Calculated properties

Rb3VTe3Se [R3m] by r2SCAN+rVV10 → theoretical least direct gap with spin-orbit coupling 0.82 eV
Ni₄GeVO₈ [I4̄m2] by r2SCAN+U → electrons per atom (filled shells, Ni 3d) 8.2, band centre from the valence band top (filled shells, Ni 3d) -3.92 eV, electrons per atom (filled shells, Ge 4s) 0.6, band centre from the valence band top (filled shells, Ge 4s) -9.35 eV, electrons per atom (filled shells, Ge 4p) 1.0, band centre from the valence band top (filled shells, Ge 4p) -6.32 eV
Cs3Y2PaS6 [C2/m] by r2SCAN+rVV10 → sizes of spin moments (with spin-orbit coupling, Pa) 0.89 μB
HfMoZn₄ [F4̄3m] by r2SCAN → states at Fermi level with spin-orbit coupling 0.42 per eV per atom
UNCl [P4/nmm] by r2SCAN → shear modulus 47.6 GPa, Young's modulus 120 GPa, Poisson ratio 0.26, density 8.77 g/cm³, hydrostatic bulk modulus 79.2 GPa, universal anisotropy index 1.2
Na6GeI8 [Fm-3m] by r2SCAN+rVV10 → electron density of states mass 1.4 m_e, effective density of conduction states at 300 K 4e+19 per cm³, distance to the next conduction band 0.63 eV, hole mass 2.1 m_e, hole density of states mass 7.2 m_e, effective density of valence states at 300 K 4.8e+20 per cm³
Ba₃Pd₂Zn₃ [Cmcm] by r2SCAN → width of hyperbolic range 0.00 eV, mean interband ε2 from 800 to 2500 nm 35
Li₃Nd₂(BO₃)₃ [P2₁/c] by r2SCAN → elastic constant (C11) 144 GPa, elastic constant (C12) 74.9 GPa, elastic constant (C13) 55.6 GPa, elastic constant (C22) 180 GPa, elastic constant (C23) 117 GPa, elastic constant (C33) 212 GPa
La₂YFe₉ [R3̄m] by r2SCAN → net magnetic moment 1.73 μB per atom
LaFeZnAl₂ [P4/mmm] by r2SCAN (remark: metallic, and in good metals electrons carry most of the heat) → bulk over shear modulus 1.51, longitudinal sound speed 5.15 km/s, transverse sound speed 3.06 km/s, mean sound speed 3.39 km/s, Debye temperature 373 K, minimum lattice thermal conductivity 0.86 W/(m K)
RbCuNpSe3 [Cmcm] by r2SCAN+rVV10 shifted to the HSE06 gap → refractive index at long wavelengths 2.53, electronic permittivity 6.41, refractive index at 589 nm 3.10, birefringence at long wavelengths 0.399, birefringence at 589 nm 1.142, onset of direct absorption at 1 per μm 2.10 eV
Y₃Zn₂Al [P3̄m1] by r2SCAN → plasma frequency 3.03 eV, rms Fermi velocity 3.27 ×10⁵ m/s, resistivity times mean free path 19.8 ×10⁻¹⁶ Ω m², lowest plasma frequency 2.96 eV, highest plasma frequency 3.15 eV, resistivity times mean free path along best axis 18.8 ×10⁻¹⁶ Ω m²
Pd₂Cu₄Au₅ [P1̄] by r2SCAN → theoretical band gap 0.00 eV
Zn₂RhF₈ [C2/m] by r2SCAN → energy above hull 55 meV/atom, cohesive energy 3.54 eV/atom, density 4.87 g/cm³
MgRuGa [Cmcm] by r2SCAN → volume 15.7 Å³ per atom
K₂Fe₃(P₂O₇)₂·2H₂O [P2₁/c] by r2SCAN+U → formation energy -2.10 eV per atom
Ba₃AgUS₆ [R3̄c] by r2SCAN+rVV10 → electron density of states mass 3.1 m_e, effective density of conduction states at 300 K 1.4e+20 per cm³, distance to the next conduction band of its spin 0.04 eV, hole density of states mass 21 m_e, effective density of valence states at 300 K 2.4e+21 per cm³, distance to the next valence band of its spin 0.00 eV
C₆H₁₃N₃O₂S [P1̄] by r2SCAN+rVV10 → hole mass (at 10° from [1−1−1]) 2.7 m_e, hole mass (at 24° from [110]) 3.7 m_e, hole mass (at 12° from [1−11]) 6.6 m_e
YZnGa₂ [Cmcm] by r2SCAN → plasma frequency 4.36 eV, rms Fermi velocity 6.25 ×10⁵ m/s, resistivity times mean free path 17.3 ×10⁻¹⁶ Ω m², lowest plasma frequency 4.04 eV, highest plasma frequency 4.80 eV, resistivity times mean free path along best axis 16.4 ×10⁻¹⁶ Ω m²
RbAl₂Br₈ [C2/m] by r2SCAN+rVV10 → mean Bader charge (Rb) 0.88 e, mean Bader charge (Al) 2.36 e, mean Bader charge (Br) -0.70 e
TlAgMn₂Br₈ [P3̄] by r2SCAN+U+rVV10 → formation energy -0.77 eV per atom
Ni₃Cu₄Ge₂ [P6̄2m] by r2SCAN → formation energy -0.05 eV per atom
Ba4GeP4 [P42/nmc] by HSE06 → theoretical least direct gap 1.05 eV, theoretical band gap with spin-orbit coupling 0.96 eV
NaH₂PO₄ [P2₁/c] by r2SCAN → electron density of states mass 0.52 m_e, effective density of conduction states at 300 K 9.5e+18 per cm³, distance to the next conduction band 0.71 eV, hole mass 23 m_e, hole density of states mass 12 m_e, effective density of valence states at 300 K 9.9e+20 per cm³
Ca₃Mg₄Ge₄ [Immm] by r2SCAN → formation energy -0.58 eV per atom
Sr2Ag3Au [Fmmm] by r2SCAN → mean Bader charge (Sr) 1.41 e, mean Bader charge (Ag) -0.60 e, mean Bader charge (Au) -1.01 e
Cs4Np3O10 [I4/mmm] by r2SCAN → formation energy -2.81 eV per atom
Ca₂Cu₃ZnAs₄ [P4̄m2] by r2SCAN → electrons per atom (filled shells, As 4p) 4.3, band centre from the Fermi level (filled shells, As 4p) -3.85 eV
CsMgScTe₃ [Cmcm] by r2SCAN+rVV10 → field gradient Vzz (Cs) 4.62 ×10²¹ V/m², field gradient's asymmetry (Cs) 0.07, quadrupole coupling size (Cs) 0.383 MHz, highest NQR line (Cs) 0.082 MHz, field gradient Vzz (Mg) -0.67 ×10²¹ V/m², field gradient's asymmetry (Mg) 0.28
ScIr₂ [P6₃/mmc] by r2SCAN → volume 16.5 Å³ per atom [measured: ScIr2 (Fd-3m): volume 16.53 Å³/atom (diffraction)]
CsHgScSe₃ [Cmcm] by r2SCAN+SOC → valence spin splitting 0.00 meV, valence spin splitting coefficient α 0.00 eV Å, conduction spin splitting 0.00 meV, conduction spin splitting coefficient α 0.00 eV Å
Pb4TiO6 [Cc] by r2SCAN → shear modulus 15.7 GPa, Young's modulus 40.6 GPa, Poisson ratio 0.29, density 7.72 g/cm³, hydrostatic bulk modulus 31.2 GPa, universal anisotropy index 0.58